Computed values

| crystal | space group | system | theory | remark | result | experimental value |
|---|---|---|---|---|---|---|
| ordered Cs0.75Rb0.25SnBi | Cm | -1.5% uniaxial strain parallel to [001] | PET-OMat-S (machine-learned potential) | - | average volume per atom 44.6 Å³/atom | - |
| Fr3HI2 | P-3m1 | - | HSEsol | - | calculated lowest direct bandgap 3.730 eV; shear modulus (VRH average) 4.23 GPa; isotropic Young's modulus in the Voigt–Reuss–Hill (VRH) scheme 10.92 GPa; C11 12.27 GPa; C12 5.81 GPa; C13 7.20 GPa | - |
| Ag2MgSiO4 | I-4 | external pressure of 2 GPa | optB88-vdW | - | conduction-band effective mass 0.38 mₑ | - |
| C6H4Br2O2S | Pc | - | r²SCAN+D3(BJ) | - | conduction-band effective mass 1.01 mₑ | - |
| CoNiP | P4/nmm | - | TM | - | formation energy from the elements -0.55 eV per atom | - |
| intermetallic Cu5Zn4Al | P4/mmm | - | r²SCAN+SOC | doubtful: it includes the strain energy of another functional's geometry | formation energy from the elements -0.14 eV per atom | - |
| C8H6N2S6 | P21/c | external pressure of 1 GPa | rVV10 | - | softest optical mode frequency at q = 0 (negative if unstable) 30.33 cm⁻¹ | - |
| B6As5Sb | Cm | - | hybrid DFT (HSE06) | - | calculated bandgap energy 1.53 eV | - |
| Co4ZnSi3 (cobalt zinc silicide) | R3 | - | PBEsol+DMFT | - | maximum long-time d-shell magnetic moment in the paramagnetic phase 0.249 μB; maximum instantaneous local moment of a d shell 1.342 μB; quasiparticle mass enhancement 1/Z 1.447 | - |
| Hg3Zn3Se4Te2 | P3m1 | -4.5% uniaxial strain parallel to [0001] | HSEsol | - | calculated bandgap energy 0.49 eV | - |
| ordered Si0.5Sn0.5 | I-4 | -0.8% equibiaxial strain in (001) | hybrid DFT (HSE06) | - | calculated lowest direct bandgap 1.520 eV; strain energy 1.245 meV/atom; mean in-plane normal stress in the tension-positive convention -0.958 GPa | - |
| Cs2PdS2 (cesium palladium sulfide) | Cmc21 | ε_biax = -3.6% in the (100) plane, all other strains zero | hybrid DFT (HSE06) | - | ⟨d_NN⟩ 2.769 Å; smallest first-neighbour distance of sulfur 2.376 Å; longest S–X distance (X = first-shell neighbor) 2.379 Å | - |
| Al4CO4 | Cmc21 | - | DFT-PBEsol | - | conduction-band effective mass 0.38 mₑ | - |
| intermetallic VPtPdCu | F-43m | - | MACE-MPA-0 (machine-learned potential) | - | softest optical mode frequency at q = 0 (negative if unstable) 108.6 cm⁻¹ | - |
| intermetallic Fe5PtNi6 | Cmmm | - | EAM (force field) | without LO-TO splitting | maximum zone-center phonon frequency (no LO-TO splitting) 301 cm⁻¹ | - |
| Cu2ZnGeS4 | Aem2 | - | PET-MAD-S 1.6 (machine-learned potential) | - | compression modulus 75 GPa | - |
| Pd2Si (palladium silicide) | Fm-3m | - | PET-OMat-S (machine-learned potential) | - | average volume per atom 15.6 Å³/atom | Pd2Si (P-62m): volume = 13.94 Å³/atom (diffraction) |
| SrO2 (strontium oxide) | I4/mmm | external pressure of 9 GPa | DFT-PBEsol | - | average volume per atom 12.6 Å³/atom | SrO2 (I4/mmm) at ambient pressure: volume = 13.76 Å³/atom (diffraction) |
| VTaCoSi2 (vanadium tantalum cobalt silicide) | I-4m2 | with the lattice vectors of ZrTaCoSi2 | DFT (r2SCAN) | - | net magnetic moment μ 0.85 Bohr magnetons per atom | - |
| NbSnS3Se | Pm | - | r²SCAN+rVV10 | - | mean distance between the niobium site and the 6 closest atoms 2.531 Å | - |
| C15 LaNi2 | Fd-3m | - | SevenNet-l3i5 (machine-learned potential) | - | average volume per atom 16.5 Å³/atom | volume = 16.56 Å³/atom (diffraction) |
| As8Te3 | R-3m | - | optB88-vdW | doubtful: it includes the strain energy of another functional's geometry | formation energy from the elements 0.07 eV per atom | - |
| intermetallic Sc3Co2Al4 | P-6 | FM ordering | DFT (r2SCAN) | - | a 7.265 Å; lattice parameter c 3.239 Å; volumetric mass density 4.045 g/cm³; ⟨d_NN⟩ 2.549 Å | - |
| NbVS2Se2 | P-3m1 | AFM, alternating (0001) planes | DFT-PBEsol | doubtful: it includes the strain energy of another functional's geometry | ΔE with respect to the FM-initialized state -5.91 meV per V atom | - |